Crystal	Space group	Functional	Result	experiment
La3O7	Cm	r2SCAN	modulus of rigidity (G) 32 GPa; Young's modulus 86 GPa	-
LaO4Pa	Fd-3m	r2SCAN	modulus of rigidity (G) 80 GPa; Young's modulus 211 GPa	-
AuBaBi	P6_3/mmc	r2SCAN+rVV10	modulus of rigidity (G) 25 GPa; Young's modulus 65 GPa	-
Fe7O16Si4Zn	P2_1/c	r2SCAN+U	modulus of rigidity (G) 48 GPa; Young's modulus 129 GPa	-
hexagonal epsilon-niobium nitride	-	r2SCAN	modulus of rigidity (G) 76 GPa	NbN (hexagonal epsilon, P63/mmc): shear modulus 201 GPa (ceramic, 300 K, ultrasonic measurements)
BaCoN	Pnma	r2SCAN	modulus of rigidity (G) 23 GPa; Young's modulus 61 GPa	-
Rh2InAl	P4/mmm	r2SCAN	modulus of rigidity (G) 84 GPa; Young's modulus 219 GPa	-
beta-strontium cyanamide	R-3m	r2SCAN+rVV10	modulus of rigidity (G) 10 GPa; Young's modulus 28 GPa	-
Mo6ZnP	Pm-3	r2SCAN	modulus of rigidity (G) 127 GPa; Young's modulus 327 GPa	-
LiWO3	P21/c	r2SCAN+rVV10	modulus of rigidity (G) 73 GPa; Young's modulus 182 GPa	-
KNbTe2	P6_3/mmc	r2SCAN+rVV10	modulus of rigidity (G) 32 GPa; Young's modulus 80 GPa	-
NaO6RbTa2	P4/mmm	r2SCAN	modulus of rigidity (G) 119 GPa; Young's modulus 300 GPa	-